compound & symmetry & case & theory & calculated electronic band gap [eV] & measured \\
\hline
Cs4Ti3S14 & C2/c & - & HSE06 & 2.28 & - \\
tetragonal Ag2MgGeS4 & I-4 & - & HSE06 & 2.43 & - \\
Mg2PbSiP4 & I-4 & - & HSE06 & 1.55 & - \\
Al3BN4 & Cm & - & HSE06 & 5.31 & - \\
monoclinic Na2MgSnS4 & C2 & - & HSE06 & 3.04 & - \\
tetragonal perovskite TiSnO3 & P4mm & - & HSE06 & 2.32 & TiSnO3 (R-3): band gap = 1.82 eV (powder, diffuse reflectance) \\
triclinic Ag2W2O7 & P-1 & - & r²SCAN & 1.81 & - \\
orthorhombic CdAlSbTe & Pmn21 & - & HSE06 & 1.84 & - \\
monoclinic ordered ZnSnAs1.5P0.5 & C2 & - & G0W0 with spin-orbit coupling & 0.89 & - \\
hexagonal CrTa3S6 & P6322 & - & r2SCAN+rVV10 & 0.00 & band gap = 0 eV (metallic, no gap) \\
Lu3In5O12 & Ia-3d & - & HSE06 & 3.23 & - \\
trigonal BiInTe & P3m1 & - & HSE06 & 0.00 & - \\
aragonite (CaCO3) & - & - & HSE06 & 6.26 & - \\
tetragonal LaNi4In6 & I-42m & - & r²SCAN & 0.00 & - \\
CsGaS2-mC16 & C2/c & - & HSE06 & 4.23 & - \\
trigonal CaAlSiH & P3m1 & - & HSE06 & 0.86 & - \\
orthorhombic NaAl5Ti2O12 & Pba2 & - & HSE06 & 4.21 & - \\
Mg2GaSbN4 & Pc & - & G0W0 with spin-orbit coupling & 3.26 & - \\
SrVO2(PO4) & P21/c & - & HSE06 & 4.08 & - \\
cubic ordered Ge0.125Si0.875 & P-43m & - & HSE06 & 0.95 & - \\
rhombohedral La2C & R-3m & nonmagnetic calculation & rev-vdW-DF2 & 0.00 & - \\
K2GeF6 & P63mc & - & HSE06 with spin-orbit coupling & 8.87 & - \\
W3CrB4 & Amm2 & - & r²SCAN & 0.00 & - \\
ZnNiP4O12 & C2/c & - & r2SCAN+U & 4.90 & - \\
rhombohedral Sr3Sc4O9 & R3 & - & HSE06 & 5.07 & - \\
rhombohedral GaGeTe & R-3m & - & G0W0 with spin-orbit coupling & 1.04 & - \\
hexagonal TlSc4N3 & P63/mmc & - & HSE06 & 0.00 & - \\
Ti3SnO8 & Cmmm & - & HSE06 & 3.38 & - \\
tetragonal GdMnSi & P4/nmm & - & r²SCAN & 0.00 & - \\
monoclinic Ag5Ga & C2/m & - & OFR2 & 0.00 & - \\
defect chalcopyrite CdIn2Te4 & I-4 & - & HSE06 with spin-orbit coupling & 1.36 & band gap = 1.15 eV (indirect) \\
Ba2LaNbO6 & C2/m & - & HSE06 & 4.58 & - \\